Calculated properties

Experimentally, Au (Fm-3m) has a volume of 16.96 Å³/atom (diffraction). At the DFT-PBE level, Au shows an average volume per atom of 18 Å³ per atom.
In experiments on GaN (P63mc) at ambient pressure, the volume is 11.52 Å³/atom (diffraction). According to DFT-PBE, zinc blende GaN (pressure: 4 GPa) has an average volume per atom of 12 Å³ per atom.
At the DFT-PBE level, CaZn2 [P6/mmm] (-2% biaxial strain in the (0001) plane) shows an average volume per atom of 22 Å³ per atom.
At the MACE-MPA-0 (machine-learned potential) level, Pb3HfTi2O9 [Cmmm] shows an average volume per atom of 13 Å³ per atom.
When unstrained Ti2N (P42/mnm) is measured, the volume is 12.37 Å³/atom (diffraction). At the DFT-PBE level, anti-rutile Ti$_2$N (+1.5% [100] uniaxial strain) shows an average volume per atom of 12 Å³ per atom.
According to GFN1-xTB (tight binding), WMoSe4 [P-6m2] (+0.5% biaxial strain in the (0001) plane) has an average volume per atom of 20 Å³ per atom.
At the SevenNet-l3i5 (machine-learned potential) level, hexagonal PdFe$_5$ [#187] shows an average volume per atom of 12 Å³ per atom.
At the r2SCAN+rVV10 level, tetragonal ZnSn$_3$O$_4$ [#99] (pressure: 3 GPa) shows an average volume per atom of 16 Å³ per atom.
According to EAM (force field), orthorhombic PdCo$_3$ [#65] has an average volume per atom of 12 Å³ per atom.
According to PET-OMAD-S (machine-learned potential), Mg2AsBr [R-3m] has an average volume per atom of 22 Å³ per atom.
At the DFT (r2SCAN) level, rhombohedral SbBN$_2$ [#160] (-2.4% isotropic strain within the (0001) plane) shows an average volume per atom of 10 Å³ per atom.
In experiments on SnO2 (P42/mnm), the volume is 11.92 Å³/atom (diffraction). According to DFT-PBEsol, SnO2 [P6222] has an average volume per atom of 23 Å³ per atom.